Simulation summary

Th4C2O in C2/m, No. 12; r²SCAN; average volume per atom: 21 Å3/atom
Ni7Cu3 in R-3m; r²SCAN; average volume per atom: 11 Å3/atom
Al2SnO5 in Cmcm, No. 63; r2SCAN+rVV10; average volume per atom: 11 Å3/atom
Zn2AsN3 in Cmc21; HSE06; average volume per atom: 12 Å3/atom
Ba3NiO4 in R-3c, No. 167; HSE06; average volume per atom: 18 Å3/atom
MgTi16Fe15 in Fm-3m, No. 225; r²SCAN; average volume per atom: 13 Å3/atom
Mg3Hg2Te5 in I-4m2, No. 119; r2SCAN+rVV10; average volume per atom: 34 Å3/atom
10H-SiC in P3m1; r²SCAN; average volume per atom: 10 Å3/atom; vs experiment: volume 10.34 Å³/atom (diffraction)
Ti2TcSi6 in C222, No. 21; r²SCAN; average volume per atom: 13 Å3/atom
La12HfNi23Rh36 in P-6m2, No. 187; r²SCAN; average volume per atom: 16 Å3/atom
Ag16Ga15AsTe8S24 in P1, No. 1; r2SCANh; average volume per atom: 24 Å3/atom
BeGa2S4 in I-4, No. 82; r²SCAN; average volume per atom: 19 Å3/atom
shortite Na2Ca2(CO3)3; r2SCAN+rVV10; average volume per atom: 12 Å3/atom; vs experiment: volume 12.26 Å³/atom (293 K, diffraction)
Pb3(BO3)2 in C2/m, No. 12; optB86b-vdW; average volume per atom: 15 Å3/atom
MoSi2-type Ti2Pd in I4/mmm, No. 139; r²SCAN; average volume per atom: 16 Å3/atom; vs experiment: volume 16.00 Å³/atom (diffraction)
FePdF6 in R-3, No. 148; r2SCAN+U; average volume per atom: 13 Å3/atom
Ta3GaC in Cmcm, No. 63; revTPSS; average volume per atom: 14 Å3/atom
Zn17RhW18N36 in C2/m, No. 12; r2SCANh; average volume per atom: 10 Å3/atom
InNb2O6 in C2/m, No. 12; r²SCAN; average volume per atom: 14 Å3/atom
La3Pt2Cu in Pnma; r²SCAN; average volume per atom: 26 Å3/atom
Rb2US4 in I4/mmm, No. 139; r2SCAN+rVV10; average volume per atom: 31 Å3/atom
AgZnInSe3 in Cm; r2SCANh; average volume per atom: 26 Å3/atom
NaNbO3 in R3c; r2SCAN+rVV10; average volume per atom: 12 Å3/atom; vs experiment: volume 11.93 Å³/atom (84 K, diffraction)
Mg2RhIn5 in P4/mmm, No. 123; r²SCAN; average volume per atom: 22 Å3/atom
Y5AsTe4 in R-3m, No. 166; r2SCAN+rVV10; average volume per atom: 28 Å3/atom
Fe2Ir3 in R-3m, No. 166; r²SCAN; average volume per atom: 14 Å3/atom
Sr3Si4 in Immm; r²SCAN; average volume per atom: 25 Å3/atom
AgCuZnGeTe4 in I-4, No. 82; r²SCAN; average volume per atom: 29 Å3/atom
Be26PdSe27 in F-43m, No. 216; HSEsol; average volume per atom: 17 Å3/atom
TaPd7 in I4/mmm, No. 139; r²SCAN; average volume per atom: 15 Å3/atom
ZrNi3P2 in C2/m, No. 12; r²SCAN; average volume per atom: 13 Å3/atom
Ba2Cu3VS6 in C2/c, No. 15; HSEsol; average volume per atom: 21 Å3/atom